Simulation summary

trigonal K2Rb2SeSO6 (space group P3m1, No. 156) | PBEsol | mean atomic volume: 19.7 Å3/atom
Ni<sub>2</sub>LiNaO<sub>4</sub> (space group P-1) | HSE06 | mean atomic volume: 9.1 Å3/atom
Ca<sub>4</sub>AsSeSCl (space group I-4m2) | r2SCAN | mean atomic volume: 25.2 Å3/atom
Mg<sub>3</sub>HgSe<sub>3</sub>Te (space group P3m1), under biaxial strain of -1.2% in the (11-20) plane | PBEsol | mean atomic volume: 28.0 Å3/atom
trigonal SrTiP2O8 (space group #147) | HISS+SOC | mean atomic volume: 12.7 Å3/atom; vs experiment: SrTiP2O8 (C2/c): volume 12.90 Å³/atom (293 K, diffraction)
Mo<sub>4</sub>STe<sub>7</sub> (space group P3m1) | rVV10 | mean atomic volume: 25.4 Å3/atom
NbAl7 (space group P2/m) | LDA | mean atomic volume: 15.8 Å3/atom
Au, ε_[001] = -3%, uniaxial | EAM (force field) | mean atomic volume: 16.8 Å3/atom; vs experiment: unstrained Au (Fm-3m): volume 16.96 Å³/atom (diffraction)
AlAsSiO (space group P4/nmm) | HSE06 | mean atomic volume: 16.0 Å3/atom
AlB<sub>2</sub> (space group P6/mmm) | PBEsol | mean atomic volume: 8.5 Å3/atom
MoRh (space group Cmmm) | MACE-MPA-0 (machine-learned potential) | mean atomic volume: 14.8 Å3/atom
Cu<sub>2</sub>LaMg (space group Fm-3m) | r²SCAN-L | mean atomic volume: 20.4 Å3/atom
Al<sub>3</sub>Ru<sub>2</sub> (space group I4/mmm) | OFR2 | mean atomic volume: 13.4 Å3/atom
Zn<sub>3</sub>CdSe<sub>2</sub>Te<sub>2</sub> (space group R3m), ε_[11-20] = +0.75%, uniaxial | WC | mean atomic volume: 27.1 Å3/atom
ZrBe<sub>5</sub> (space group P6/mmm) | PBEsol | mean atomic volume: 10.2 Å3/atom
Cu<sub>2</sub>Pd (space group C2/m) | HSE06 | mean atomic volume: 13.1 Å3/atom
Pb4S2SeTe (space group P4mm), +1.5% uniaxial strain along [100] | HSE06 | mean atomic volume: 30.0 Å3/atom
Pb2GeSSe2 (space group I4mm) | HSE06 | mean atomic volume: 27.5 Å3/atom
Ga<sub>3</sub>AlAs<sub>3</sub>Bi (space group R3m) | PBEsol | mean atomic volume: 24.8 Å3/atom
In<sub>3</sub>Hg<sub>3</sub>AsP<sub>2</sub>Se<sub>3</sub> (space group Cm) | PET-OMat-S (machine-learned potential) | mean atomic volume: 29.0 Å3/atom
ScGaN2 (space group R-3m) | PBEsol | mean atomic volume: 10.3 Å3/atom
Ba<sub>2</sub>LiNTe (space group P4/mmm) | PBEsol | mean atomic volume: 26.6 Å3/atom
Cu2AgFrSe2 (space group #12), -1% biaxial strain in the (010) plane | PBEsol | mean atomic volume: 30.3 Å3/atom
AgSrI<sub>2</sub>Br (space group C2) | r²SCAN+D3(BJ) | mean atomic volume: 35.6 Å3/atom
InSeS (space group P2<sub>1</sub>/c) | PET-OMat-S (machine-learned potential) | mean atomic volume: 27.4 Å3/atom
Ga3AlN2P2 (space group Amm2) | r²SCAN+rVV10+SOC | mean atomic volume: 15.2 Å3/atom
W<sub>5</sub>TiSb<sub>2</sub> (space group P-4m2) | HSEsol | mean atomic volume: 16.2 Å3/atom
CaSrSbI (space group R3m) | r2SCAN | mean atomic volume: 37.7 Å3/atom
Y2Ga3Al3 (space group Pmmm) | MS-PBEl | mean atomic volume: 19.2 Å3/atom
Al<sub>4</sub>IrCoTi<sub>4</sub> (space group P-1) | PBEsol (remark: doubtful: it relaxed to a cell whose proportions differ from the given one's by over 8%) | mean atomic volume: 14.7 Å3/atom
Cu<sub>2</sub>TaTi (space group P2/m) | BLYP | mean atomic volume: 15.5 Å3/atom
Ru2IrCuAl2 (space group F222) | vdW-DF-cx | mean atomic volume: 14.3 Å3/atom